formula  space group  case  method  remark  result  measured
orthorhombic RbCu$_{2}$Br$_{3}$  #63  -  r2SCAN  -  calculated largest spacing between adjacent energy levels near the Fermi level 2.138 eV; calculated energy gap between occupied and unoccupied states 2.138 eV  -
Cu2ZnI4  I-42m  neutral I-on-Cu antisite, 35-atom cell  HISS  -  calculated largest spacing between adjacent energy levels near the Fermi level 2.497 eV; calculated energy gap between occupied and unoccupied states 2.497 eV  Cu2ZnI4 (I-42m): band gap 3.1 eV (film, optical absorption)
monoclinic BaSr$_{5}$O$_{6}$  #12  H incorporated on the O sublattice (site 1 of 2), 1 in 18  HSE06  -  calculated largest spacing between adjacent energy levels near the Fermi level 4.296 eV; calculated energy gap between occupied and unoccupied states 0.000 eV  -
monoclinic CuAlSSe  #9  -  PBEsol0  -  calculated largest spacing between adjacent energy levels near the Fermi level 3.240 eV; calculated energy gap between occupied and unoccupied states 3.240 eV  -
monoclinic Cd$_{4}$SiSe$_{6}$  #9  Sb incorporated on the Si sublattice, 1 in 4  HSE06  -  calculated largest spacing between adjacent energy levels near the Fermi level 0.408 eV; calculated energy gap between occupied and unoccupied states 0.000 eV  undoped Cd4SiSe6 (Cc): band gap 1.74 eV (single crystal, direct, photocurrent quantum yield spectra)
α-Li$_{3}$N  -  -  HSE06  -  calculated largest spacing between adjacent energy levels near the Fermi level 2.006 eV; calculated energy gap between occupied and unoccupied states 2.006 eV  band gap 2.2 eV (300 K)
černýite (Cu$_{2}$CdSnS$_{4}$)  -  Gd incorporated on the Cd sublattice, 1 in 4  HSE06  -  calculated largest spacing between adjacent energy levels near the Fermi level 0.921 eV; calculated energy gap between occupied and unoccupied states 0.000 eV  undoped Cu2CdSnS4 (stannite, I-42m): band gap 1.24 eV (300 K, direct, average or recommended value)
cubic Na$_{3}$TeF  #221  -  HSE06  -  calculated largest spacing between adjacent energy levels near the Fermi level 3.210 eV; calculated energy gap between occupied and unoccupied states 3.210 eV  -
t-Se  -  substitutional Ag atom, 5.56% Ag  r²SCAN+D3(BJ)  -  calculated largest spacing between adjacent energy levels near the Fermi level 0.326 eV  undoped Se (P3121): band gap 1.8 eV (0 K)
rhombohedral Na$_{3}$GaF$_{6}$  #148  -  HSE06  -  calculated largest spacing between adjacent energy levels near the Fermi level 8.548 eV; calculated energy gap between occupied and unoccupied states 8.548 eV  -
orthorhombic NaAgN$_{2}$O$_{4}$  #43  neutral N vacancy (site 2 of 2), 32-atom cell  PBEsol  doubtful  calculated largest spacing between adjacent energy levels near the Fermi level 0.737 eV  -
monoclinic ordered Cd$_{0.75}$Hg$_{0.25}$Se  #6  -  HSE06  -  calculated largest spacing between adjacent energy levels near the Fermi level 1.039 eV; calculated energy gap between occupied and unoccupied states 1.039 eV  -